Computed values

Within r2SCAN, of the electrons alone, at long wavelengths, lanthanum oxybromide (P4/nmm) is found to have a double refraction of 0.059 and an index of refraction of 2.100. When LaOBr (tetragonal, P4/nmm) is measured, the refractive index is 2 (Tb- or Tm-doped phosphor). h-BN (P63/mmc) was studied in r2SCAN, of the electrons alone, where its double refraction equals 0.472 and its index of refraction equals 1.959. As measured, it has a size of the birefringence of 0.9 (hexagonal layered (hBN), single crystal, at 250 nm, optically negative, imaging spectroscopic ellipsometry) and a refractive index of 1.8 (hexagonal (graphite-like), 300 K, infrared). HgPt4S5 (C2/c) was studied in r2SCAN, of the electrons alone, at long wavelengths, where its double refraction equals 0.596 and its index of refraction equals 3.440. Within r2SCAN, of the electrons alone, Tl2HgBr4 (Pbam) is found to have a double refraction of 0.089 and an index of refraction of 2.182. Within r2SCAN, of the electrons alone, at long wavelengths, sodium hydrosulfide (P63mc) is found to have a double refraction of 0.004 and an index of refraction of 1.592. Within r2SCAN, of the electrons alone, at long wavelengths, LiV2O6H (P2/c) is found to have a double refraction of 0.354 and an index of refraction of 2.248. Within r2SCAN, of the electrons alone, at long wavelengths, KZnScSe3 (P21/m) is found to have a double refraction of 0.483 and an index of refraction of 2.346. Within r2SCAN, of the electrons alone, at long wavelengths, Ag2IF·H2O (P21) is found to have a double refraction of 0.379 and an index of refraction of 2.136. Hg2Ge2O5 (C2) was studied in HSE06, of the electrons alone, at long wavelengths, where its double refraction equals 0.403 and its index of refraction equals 1.775.